Computed values

Mn3Al2B2 in Cmmm, no. 65 (spins ferromagnetic) was studied in HISS, where its theoretical E_gap equals 0.00 eV.
C18H10Cl2As2 in P21/c was studied in DD-r2SCANH, where its theoretical E_gap equals 4.52 eV.
ZrNbC2 in P-3m1 was studied in LDA, where its theoretical E_gap equals 0.00 eV.
Within HSE06, MgLa2C2 in I4/mmm, no. 139 is found to have a theoretical E_gap of 0.00 eV.
Sc4RhCu2Pb in R-3m, no. 166 was studied in vdW-DF3-opt2, where its theoretical E_gap equals 0.00 eV.
KTlZn2P2 in P-3m1, no. 164 was studied in PBEsol, where its theoretical E_gap equals 0.53 eV.
Within r2SCAN, KNdSe2 in R-3m, no. 166 is found to have a theoretical E_gap of 1.51 eV.
Within OFR2, C12H10Cl2CdN2O4 in P-1, no. 2 is found to have a theoretical E_gap of 2.56 eV.
Within HSE06, HfTiSe2Te2 in C2/m is found to have a theoretical E_gap of 0.00 eV.
Co4Ga3Sn in R-3m was studied in r2SCAN, where its theoretical E_gap equals 0.00 eV.
Within HSE06, Ag3Cu5 in P2/m, no. 10 (+3% biaxial strain in the (001) plane, other dimensions held) is found to have a theoretical E_gap of 0.00 eV.
Sb2Se2Te in R3m (+1.5% shear strain between [11-20] and [1-100]) was studied in B1WC, where its theoretical E_gap equals 0.84 eV.
HfSn2PtS8 in P3m1, no. 156 was studied in vdW-DF-C09, where its theoretical E_gap equals 0.78 eV.
V3AlN in Cmcm, no. 63 (on the lattice of V3GaN) was studied in PBEsol+DMFT, where its theoretical E_gap equals 0.00 eV.
perovskite CdTiO3 in Pnma, no. 62 (+1.6% uniaxial strain along [001]) was studied in evGW0@r2SCAN, where its theoretical E_gap equals 3.87 eV. Measurements on unstrained CdTiO3 (Pnma) find a band gap of 2.8 eV (powder, diffuse reflectance).
In4PAsSb2 in Aem2, no. 39 (at 2 GPa) was studied in r2SCANh, where its theoretical E_gap equals 0.69 eV.
Within HSE06, orthorhombic perovskite YScO3 (-3% uniaxial strain along [001], other dimensions held) is found to have a theoretical E_gap of 6.45 eV. Experimentally, YScO3 (amorphous) has a band gap of 6.0 eV (film).
VTe2 in P-6m2, no. 187 (no spin) was studied in r2SCAN+rVV10, where its theoretical E_gap equals 0.00 eV.
Within HSE06+D3(BJ), In2GaSe2S in P3m1, no. 156 (+3.6% shear strain between [1-100] and [0001]) is found to have a theoretical E_gap of 1.36 eV.
K2UO4 in Cmmm, no. 65 was studied in revPBE0, where its theoretical E_gap equals 4.84 eV.
Within LDA, SiBi4Te7 in P-3m1 (at 4 GPa) is found to have a theoretical E_gap of 0.22 eV.
AgAuCl4 in C2/m, no. 12 (on the lattice of AgAuBr4) was studied in PBE0-1/3, where its theoretical E_gap equals 3.39 eV.
UNi4Zn in F-43m, no. 216 (+2.4% biaxial strain in the (001) plane, other dimensions held) was studied in r2SCAN+SOC, where its theoretical E_gap equals 0.00 eV.
Within HSE12, TiCu2Al in P4/mmm is found to have a theoretical E_gap of 0.00 eV.
Within LDA, AlB2 in P6/mmm, no. 191 (+2% uniaxial strain along [1-100], other dimensions held) is found to have a theoretical E_gap of 0.00 eV.
TiNbN2 in R-3m, no. 166 (on the lattice of TiVN2) was studied in optPBE-vdW, where its theoretical E_gap equals 0.00 eV.
Within r2SCAN, Sc3PtGa5 in P-62m is found to have a theoretical E_gap of 0.00 eV.
ordered Sn0.25Ge0.75Te in Pmmm, no. 47 was studied in B3LYP, where its theoretical E_gap equals 0.42 eV.
Sc3Ti3FeBiSb in P-6, no. 174 was studied in MVS, where its theoretical E_gap equals 0.00 eV.
Within WC, ZrTiPt2Si2 in P-4m2, no. 115 is found to have a theoretical E_gap of 1.01 eV.
Within r2SCAN+rVV10, Ta7Cr in I4/mmm, no. 139 is found to have a theoretical E_gap of 0.00 eV.
ordered In0.5Al0.5Sb in Cm, no. 8 (on the lattice of GaAlSb2) was studied in AM05 (remark: doubtful: it relaxed to a cell whose proportions differ from the given one's by over 8%), where its theoretical E_gap equals 0.00 eV.